Simulation summary

Co24Pt5 [No. 217], j: 1.25, double counting: fixed, kelvin: 600 / r2SCAN+DMFT at 600 K with J = 1.25 eV and a fixed double counting, paramagnetic / Eg (DMFT, paramagnetic) 0.0 eV / largest persistent on-site moment along one axis in the paramagnetic DMFT solution 1.18 Bohr magnetons / largest unscreened (instantaneous) local moment along one axis within DMFT 1.78 Bohr magnetons
Hf6BeSb2 [No. 189] / r2SCAN+rVV10 / volume 20 Å^3/atom
SrGaSnH [No. 156] / r2SCAN+rVV10 / volume 22 Å^3/atom [experimental value: volume 22.59 Å³/atom (diffraction)]
Mg2Te3O8 [No. 15] / HSE06+D3 / calculated lowest direct bandgap 4.91 eV / calculated band gap with SOC 4.71 eV / mass density 5.12 g/cm³ / decomposition energy (negative if stable) -16 meV/atom
Mn3Ni20P6 [Fm-3m], (111) surface / r2SCAN / hydrogen adsorption energy calculated with the r²SCAN functional 0.06 eV / oxygen adsorption energy calculated with the r²SCAN functional 0.39 eV / r²SCAN adsorption energy difference ΔE_H* − ΔE_O* -0.32 eV
Y6Ir5 [No. 71] / r2SCAN / net magnetization 0.0 μ_B/atom
YSc4Zr [No. 38] / PBEsol / calculated bandgap 0.0 eV
Ti5NbFe4 [P4/mmm] / r2SCAN / volume 14 Å^3/atom
K2Ni(NO3)4 [No. 9] / r2SCAN+rVV10 / volume 13 Å^3/atom
AuSbS [No. 62] / r2SCAN+rVV10 / mass density 7.52 g/cm³ / decomposition energy (negative if stable) 233 meV/atom / cohesive energy 3.18 eV/atom / total DOS at the Fermi energy 0.08 per eV per atom
Zr3Co(021) surface [No. 63] / r2SCAN / workfunction 3.2 eV
CaNi2Ge3 [No. 139] / r2SCAN / mass density 6.22 g/cm³ / decomposition energy (negative if stable) 31 meV/atom / cohesive energy 4.27 eV/atom / total DOS at the Fermi energy 0.42 per eV per atom
Ca2PdO3 [No. 71] / r2SCAN / formation energy -2.3 eV/atom
TlNbOBr4 [No. 5] / evGW0 / calculated bandgap 2.8 eV
TiW3(103) surface [No. 71] / r2SCAN / γ_surf 3.4 J/m²
zinc-blende BeTe / r2SCAN / particle elongation (Gibbs–Wulff construction) 1 / flatness of the equilibrium crystal habit 1 / fractional area of the dominant set of symmetry-equivalent faces on the Wulff polyhedron 100 % / Wulff-averaged surface energy 0.447 J/m² / formation energy of a 5 nm nanoparticle -0.381 eV/atom / Wadell sphericity of the Wulff polyhedron 0.90
La5Ge2C2(120) surface [No. 55] / r2SCAN+rVV10 / γ_surf 1.1 J/m²
Mn3Al2Si3O12 [Ia-3d] / r2SCAN+U / K0 179 GPa [experimental value: bulk modulus 171.8 GPa (garnet, 298 K, adiabatic, Hill average from single-crystal constants, resonance)]
RhCuBe2 [P4/mmm], (100) surface / r2SCAN / γ_surf 2.2 J/m²
Zr3SnO8 [P-1] / r2SCAN / ε∞ (r2SCAN) 4.71
Ta2NbRe(110) surface [No. 225] / r2SCAN (remark: on (110), O next to Nb and Ta, H to Nb, Re and Ta) / final-state energy for H2O dissociation onto adjacent sites (r2SCAN) -2.99 eV
MgWO4 [No. 12] / HSE06 / calculated bandgap 5.9 eV [experimental value: MgWO4 (wolframite, P2/c): band gap 4.06 eV (direct, optical absorption)]
GaAl2N3 [Cm], carriers: holes / HSE06 with spin-orbit coupling where it matters, averaged at 300 K, over all directions / average hole effective mass (HSE06) 1.79 m_e
Sc4Ti3O12 [No. 2] / G0W0 from r2SCAN, before the exciton / calculated G0W0 band gap without excitonic effects 4.76 eV
LaCu2O4 [C2/c] / r2SCAN / K0 158 GPa
Ca26Hg(O2)27 [No. 139] / r2SCAN / formation energy -2.0 eV/atom
Lu2Mo4O15 [P-1] / r2SCAN+U / net magnetization 0.0 μ_B/atom
LuAg2Cd(110) surface [No. 225] / r2SCAN / γ_surf 1.1 J/m²
Sc5Sb4S [R-3m] / r2SCAN+rVV10 / formation energy -1.3 eV/atom
TiS3 [No. 11] / optB86b-vdW / mass density 3.25 g/cm³ / decomposition energy (negative if stable) -42 meV/atom [experimental value: density 3.25 g/cm³ (x-ray)]
Y2MgGe2 [No. 65] / r2SCAN / average vacancy-set energy 1.52 eV
PbSb2O6-type CaSb2O6 [P-31m] / derived from a search for surface states (r2SCAN) / surface band gap as a percentage of the bulk gap at the semi-local level 93 %